{"compound": "CdZnO₂", "space_group": "Cm", "method": "DFT-r2SCAN", "a-axis length [Å]": 12.40, "cell length b [Å]": 3.406, "unit cell dimension c [Å]": 6.002, "crystal density [g cm⁻³]": 6.222, "average nearest-neighbor distance ⟨d_NN⟩ [Å]": 2.029, "angle β between the conventional lattice vectors a and c [°]": 118.0}
{"compound": "B20 CoGe", "space_group": "P213", "method": "PET-OMat-S (machine-learned potential)", "formation energy [eV per atom]": -0.21}
{"compound": "Li₃As", "space_group": "P6/mmm", "system": "neutral Li vacancy (V_Li) (2-fold site), 32-atom simulation cell, As-rich chemical potentials", "method": "MACE-MPA-0+D3(BJ) (machine-learned potential)", "formation energy E_f [eV]": 0.83}
{"compound": "GaS", "space_group": "P-6m2", "system": "atomically thin sheet, 3 monolayers", "experiment": "bulk GaS (P63/mmc): smallest direct gap = 2.92 eV (modulated reflectance at room temperature)", "method": "HSE06@PBE", "computed direct band gap [eV]": 2.753}